DFT results

Within BEEF-vdW, triclinic S₂SeTe₃Zn₆ (P1) (at a pressure of 4 GPa) is found to have an electron effective mass m* of 0.13 m_0.
Within HISS, orthorhombic CaCuO₂ (Cmmm) ((010) in-plane biaxial strain of +1.5%) is found to have an atomic volume of 12 Å³/atom.
Within DFT (r2SCAN), CuAu-type BiLi is found to have a calculated VBM–CBM gap of 0.0 eV. In the lab, it shows a band gap of 0 eV (a metal, no gap).
orthorhombic Se₄TaW (Cmm2) was studied in DFT (LDA) (remark: doubtful: it includes the strain energy of another functional's geometry), where its E_form equals -0.7 eV/atom.
Within DFT (LDA), hexagonal Bi₂GaHf₃Zr₃ (P6̄2m) is found to have a DOS near EF (about ±0.2 eV) of 0.380 states/eV per atom.
Within DFT (r2SCAN), rhombohedral Mo₂O₆TiV (R3) ([0001] axis strained uniaxially by +1%) is found to have a calculated VBM–CBM gap of 0.0 eV.
Within rev-vdW-DF2, trigonal ordered MoS₀.₅Se₁.₂₅Te₀.₂₅ (P3m1) is found to have an atomic volume of 20 Å³/atom.
Within DFT-PBEsol, Ga4AlP2As3 (Imm2) is found to have an electron effective mass m* of 0.08 m_0.
Within DFT (r2SCAN), cubic Pt₇Zr (Fm3̄m) ([111] axis strained uniaxially by -3%) is found to have a DOS near EF (about ±0.2 eV) of 0.926 states/eV per atom, a strain energy of 11.62 meV atom⁻¹ and an axial stress under uniaxial loading (tensile positive) of -7.993 GPa.
tetragonal AlGe₄Ni₃Y₂ (P4̄m2) was studied in BEEF-vdW (remark: doubtful), where its DOS near EF (about ±0.2 eV) equals 0.336 states/eV per atom.
monoclinic Ge₃Ni₅Pt₃Si₅ (Cm) was studied in PET-OMat-S (machine-learned potential), where its frequency of the lowest Γ-point optical mode (negative values denote imaginary frequencies) equals 75.16 cm-1.
Within DFT-PBEsol, Hf6NO (P3) is found to have an E_form of -1.2 eV/atom.